First-principles data

Within DFT-r2SCAN, Ta8B11 [Imm2] is found to have an E_form of -0.80 eV per atom.
the (130) C3HfZr2 surface [Immm, orthorhombic] was studied in DFT-r2SCAN, where its surface energy γ equals 1.77 J/m^2.
AlOs2Ta [Fm-3m, cubic] was studied in DFT-r2SCAN, where its mean atomic volume equals 14.8 Å³/atom.
Ni2Pd [Immm, orthorhombic] was studied in DFT-r2SCAN, where its calculated E_g equals 0.00 eV.
Within r²SCAN+rVV10, As2Pa [P4/nmm, tetragonal] is found to have a mean atomic volume of 21.6 Å³/atom. As measured, it has a volume of 21.33 Å³/atom (diffraction).
Within DD-r²SCANH with spin-orbit coupling, RbAg3Te2 [C2/m] is found to have a DD-r²SCANH direct–fundamental gap difference E_g,dir − E_g of 0.02 eV.
Within Boltzmann equation in r²SCAN+rVV10, MgCdSe2 [Pna21] (temperature: 300) is found to have an average κ_lat (r2SCAN+vdW, 300 K) of 4.19 W/mK, a smallest eigenvalue of the κ_L tensor at room temperature (r2SCAN-BTE) of 3.87 W/mK, a lattice thermal conductivity anisotropy ratio κ_max/κ_min at room temperature (BTE, r2SCAN) of 1.20, a mean fractional phonon linewidth at room temperature from r²SCAN Boltzmann transport calculations of 1.21 % and a ratio of coherence conductivity κ_c to total lattice thermal conductivity κ_L at room temperature (BTE with the r2SCAN functional) of 2.35 %.
Ba3Hf2O7 [I4/mmm, tetragonal] was studied in r²SCAN, quasi-harmonic to first order, where its r²SCAN orientation-averaged coefficient of linear thermal expansion at room temperature equals 8.0 ppm/K, its linear thermal expansivity α averaged from 300 K to 1000 K using the r2SCAN meta-GGA equals 8.9 ppm/K, its Grüneisen γ (300 K, r²SCAN) equals 1.43, its isochoric temperature derivative of pressure at room temperature from r2SCAN equals 3.17 MPa/K, its α_a (300 K, r2SCAN) equals 6.7 ppm/K and its linear thermal expansion coefficient along the b axis at room temperature (r2SCAN) equals 6.7 ppm/K.
Mn3O6W [R-3, rhombohedral] was studied in DFT-r2SCAN (remark: without scattering by spins), where its lattice thermal conductivity along the a axis at room temperature from the Boltzmann transport equation with r2SCAN equals 2.02 W/mK, its phonon thermal conductivity along b at room temperature from r²SCAN Boltzmann transport calculations equals 2.02 W/mK, its κ_L along c at room temperature (r2SCAN-BTE) equals 1.61 W/mK, its isotope-pure κ_ph at room temperature, averaged over directions (BTE, r2SCAN) equals 1.88 W/mK and its r2SCAN Boltzmann-transport lattice thermal conductivity κ_l along the best-conducting direction at room temperature equals 2.02 W/mK.
Within DFT-r2SCAN, SrSi6 [Cmcm] is found to have a modulus of elasticity in shear of 55 GPa and a Young's modulus E of 135 GPa.
Within r²SCAN+rVV10, CuInSe4Zn2 [I-42m, tetragonal] is found to have a r2SCAN Boltzmann-transport lattice thermal conductivity κ_l along the best-conducting direction at room temperature of 8.79 W/mK.
Within r²SCAN+U, α-manganous sulfate is found to have a r2SCAN+U BTE phonon MFP at 50% thermal conductivity accumulation at room temperature of 10.4 nm and a r2SCAN+U BTE 4ph share of heat-carrying phonon scattering at room temperature of 14.0 %.
Within DFT-r2SCAN, CuPdSr [Imma, orthorhombic] is found to have a mean atomic volume of 19.4 Å³/atom.
Within r²SCAN+rVV10, MgInAlS4 [P3m1] is found to have an E_form of -1.18 eV per atom.
Within DFT-r2SCAN, Rh4SbSn [Pmn2_1, orthorhombic] is found to have a mean atomic volume of 15.9 Å³/atom.
Within AMSET in r²SCAN with spin-orbit coupling, AlGaN2 [P3m1, trigonal] (temperature: 300, carriers: electrons, doping: 19) is found to have a μ_n at room temperature from AMSET of 1101 cm² V⁻¹ s⁻¹, a S (AMSET, n_e = 10¹⁹ cm⁻³, T = 300 K) of -127 uV/K and a peak n-type thermoelectric power factor S²σ at room temperature from AMSET of 6.8 μW/(cm K²). When Al0.5Ga0.5N (alloy, P63mc) is measured, the electron mobility is 74 cm²/(V s) (film, 4.4e+18 carriers per cm³, n-type, Si-In co-doped).
Sc2OsSn [P4/mmm] was studied in DFT-r2SCAN, where its charge-current spin polarization P_j (majority spin positive) equals 0.00 %, its smallest unscreened plasma frequency for any polarisation direction equals 3.72 eV, its largest principal plasma frequency equals 4.36 eV, its product of bulk resistivity and electron mean free path equals 24.4 10⁻¹⁶ Ω m², its ρλ along the best axis equals 18.8 10⁻¹⁶ Ω m² and its product of bulk resistivity and mean free path along the least favourable axis equals 28.6 10⁻¹⁶ Ω m².
rubidium hexafluoronickelate(IV) (Rb2NiF6) [Fm-3m, cubic] was studied in DFT-r2SCAN, where its E_form equals -2.50 eV per atom.
Within DFT-r2SCAN, γ-anhydrous calcium sulfate [P6_222, hexagonal] is found to have a density ρ of 2.56 g cm⁻³, a ΔE vs. competing phases of 13 meV atom⁻¹ and a cohesive energy of 5.09 eV per atom. Experimentally, CaSO4 (P6222) has a density of 2.48 g/cm³ (β-CaSO4 III (soluble anhydrite)). Experimentally, CaSO4 (Cmcm) has a cohesive energy of 2887.8 kJ/mol (298 K, standard enthalpy of atomisation).
Within r²SCAN with the gap of HSE06, with independent particles, orthorhombic CaZrO3 [Pnma] is found to have a largest principal refractive index in the long-wavelength limit of 1.99 and an effective single-oscillator energy of 9.7 eV.
Within r²SCAN+rVV10, InSb2Te4 [R-3m, rhombohedral] is found to have a mean atomic volume of 31.7 Å³/atom.
Fe3Ir8 [C2/m, monoclinic] was studied in DFT-r2SCAN, where its density ρ equals 18.77 g cm⁻³, its ΔE vs. competing phases equals 27 meV atom⁻¹, its cohesive energy equals 6.55 eV per atom and its total DOS at the Fermi energy equals 0.68 per eV per atom.
Within r²SCAN+rVV10, PbTa3S6 [P63/mcm] is found to have a density ρ of 7.29 g cm⁻³, a ΔE vs. competing phases of -44 meV atom⁻¹, a cohesive energy of 5.85 eV per atom and a total DOS at the Fermi energy of 0.26 per eV per atom.
Within r²SCAN+rVV10, La2GaTe [Cmcm] is found to have a modulus of elasticity in shear of 31 GPa and a Young's modulus E of 79 GPa.